We ran HSE06 on β-MoNi4 and found that its bulk modulus is 245 GPa.
When orthorhombic Cu1 O2 Pb1 (Cmmm) is calculated with r2SCAN (remark: without LO-TO splitting), the highest zone-center phonon is 510 cm-1.
As measured, Al2 Ho1 (Fd-3m) has a net moment of 3.05 μB/atom (at 2 K, on a single crystal). We ran PBEsol+SOC on cubic Al2 Ho1 (Fd-3m) (remark: not the ground state) and found that its magnetic moment is 1.18 μB/atom.
We ran r2SCAN on rhombohedral Fe4 Mg1 Ti3 (R-3m) (remark: doubtful) and found that its transverse speed of sound in a polycrystal is 3.269 km/s and its elastic Debye temperature is 446.5 K.
When triclinic C10H6S2 (P-1) (on the lattice of C10H6Se2) is calculated with rVV10 (remark: doubtful), the hole mass (harmonic mean over directions) is 3.189 m_e.
We ran optB86b-vdW on trigonal Ag2 Ga2 Sc1 Sr1 (P-3m1) (+2.25% uniaxial strain along [0001]) and found that its volume is 22.2 Å³/atom.
When orthorhombic Fe1 Ge4 O4 (Ibam) is calculated with rev-vdW-DF2 (remark: doubtful: two programs disagree under rev-vdW-DF2), the volume is 15.6 Å³/atom.
Experiment gives CCl3F3Si (C2/m) at ambient pressure a volume of 21.24 Å³/atom (diffraction). When CCl3F3Si (C2/m) (at 3 GPa) is calculated with rVV10, the volume is 17.3 Å³/atom.
We ran r2SCAN on tetragonal Co2 Cu1 Ti3 (P4/mmm) (+1.5% shear strain between [001] and [100]) and found that its density of states within about 0.2 eV of the Fermi level is 1.160 states/eV per atom, its energy relative to the unstrained cell is 0.515 meV/atom and its shear stress is 0.840 GPa.
We ran r2SCAN on MnRu2PtNi4 (P4/mmm) (remark: doubtful) and found that its volume is 12.7 Å³/atom.
When cubic Cu1 Fe3 (Pm-3m) is calculated with WC, the magnetic moment is 1.46 μB/atom.
Measurements on MgS (Fm-3m) find a volume of 17.61 Å³/atom (diffraction). When B4 magnesium monosulfide is calculated with r2SCAN, the volume is 22.6 Å³/atom.
When orthorhombic Cd1 Hg3 S3 Se1 (Amm2) is calculated with r2SCAN, the volume is 26.8 Å³/atom.
When GdCo2Ge2 (I4/mmm) (+4.5% shear strain between [001] and [100]) is calculated with PBEsol, the mean distance to the nearest neighbour is 2.434 Å, the shortest distance from Gd to its first shell of neighbours is 3.009 Å and the longest distance from Gd to its first shell of neighbours is 3.275 Å.
When triclinic Ge1 Nb2 P7 Ta2 (P1) is calculated with PET-OMat-S (machine-learned potential), the volume is 16.5 Å³/atom.
We ran HSE06 on Mg2Ge2P3As (C2) and found that its calculated smallest direct gap is 2.034 eV, its shear modulus (Hill average) is 33.90 GPa, its Young's modulus (Hill average) is 87.37 GPa, its Poisson's ratio (Hill average) is 0.289, its longitudinal speed of sound in a polycrystal is 5.869 km/s and its transverse speed of sound in a polycrystal is 3.199 km/s.